Calculated properties

PBEsol gives ScInS₂ (space group P6₃/mmc) a volume per atom of 21 A^3/atom.

rigid-ion Morse (force field) predicts that SrZnO₂ (strontium zinc oxide) (space group Pnma) has a volume per atom of 14 A^3/atom. As measured, it has a volume of 13.90 Å³/atom (diffraction).

r2SCAN gives Cu₃Sn (space group P6₃/mmc) a volume per atom of 14 A^3/atom. When Cu3Sn (Cmcm) is measured, the volume is 14.27 Å³/atom (293 K, diffraction).

PET-OMat-S (machine-learned potential) gives CsCo2S2 (space group I4/mmm) a volume per atom of 20 A^3/atom.